First-principles data

crystal  space group  case  functional  magnetic moment per atom [μB/atom]  experimental value
EuNi₂Sb₂  I4/mmm  -  PBEsol  1.37  -
Pd₆CoAl₂  Fmmm  (001) biaxial strain, ε = -2%  PBEsol  0.23  -
MnB  I41/amd  at 10 GPa  PBEsol  0.67  MnB (Pnma) at ambient pressure: saturation moment per atom 0.9182 μB (powder, magnetometry)
Sc₅Co₄Pb  P4/mmm  -  r2SCAN  0.14  -
FePd2Co2Pt4  Cm  on the lattice of FeCu2Co2Pt4  PBEsol  0.93  -
FeIr4Ni4  I4/mmm  -  PBEsol  0.40  -
Co2IrNi3Ga2  P-4m2  +0.75% biaxial strain in the (001) plane  PBEsol  0.53  -
YCr₂Si₂  I4/mmm  -  mBEEF  0.00  -